{"formula": "ordered In₀.₇₅Ga₀.₂₅N", "sg": "P3m1", "case": "with the lattice vectors of In₃ScN₄", "xc": "LDA", "remark": "without LO-TO splitting", "ω_max(Γ) [cm-1]": 635}
{"formula": "Al2AsSb", "sg": "P3m1", "case": "-1% uniaxial strain along [1-100]", "xc": "LDA", "remark": "without LO-TO splitting", "ω_max(Γ) [cm-1]": 368}
{"formula": "B2 NbRu", "xc": "PBEsol", "remark": "without LO-TO splitting", "ω_max(Γ) [cm-1]": 134}
{"formula": "NaCa₂V₃O₁₀", "sg": "P4/mmm", "xc": "MACE-MPA-0 (machine-learned potential)", "remark": "without LO-TO splitting", "ω_max(Γ) [cm-1]": 999}
{"formula": "willemite-II trisilicon tetranitride", "case": "+3% (111) biaxial strain, out-of-plane dimension fixed", "measured": "unstrained Si3N4 (P63/m): highest zone-centre phonon = 1047 cm⁻¹ (Raman)", "xc": "PBE", "remark": "without LO-TO splitting", "ω_max(Γ) [cm-1]": 847}
{"formula": "rocksalt scandium(III) nitride", "sg": "Fm3̄m", "measured": "ScN (Fm-3m): highest zone-centre phonon = 340.7 cm⁻¹ (film, spectroscopic ellipsometry)", "xc": "PBE", "remark": "without LO-TO splitting", "ω_max(Γ) [cm-1]": 280}
{"formula": "TiSSe", "sg": "P3m1", "case": "with the lattice vectors of ZrSSe", "xc": "optB88-vdW", "remark": "without LO-TO splitting", "ω_max(Γ) [cm-1]": 284}
{"formula": "PdNiZn₂", "sg": "Pmmm", "xc": "PBE", "remark": "without LO-TO splitting", "ω_max(Γ) [cm-1]": 220}
{"formula": "Sn2WO5", "sg": "C2/m", "xc": "PET-MAD-S 1.6 (machine-learned potential)", "remark": "without LO-TO splitting", "ω_max(Γ) [cm-1]": 927}
{"formula": "hexagonal cadmium(II) telluride", "case": "pressurized to 0.5 GPa", "measured": "CdTe (F-43m) at ambient pressure: highest zone-centre phonon = 141 cm⁻¹ (Raman scattering)", "xc": "PBE", "remark": "without LO-TO splitting", "ω_max(Γ) [cm-1]": 138}
{"formula": "InSn", "sg": "Pm-3m", "xc": "PBE", "remark": "without LO-TO splitting", "ω_max(Γ) [cm-1]": 80}
{"formula": "rocksalt lead monotelluride", "sg": "Fm3̄m", "measured": "highest zone-centre phonon = 31.7 cm⁻¹ (a transverse optical mode, at 300 K)", "xc": "MS2", "remark": "without LO-TO splitting", "ω_max(Γ) [cm-1]": 39}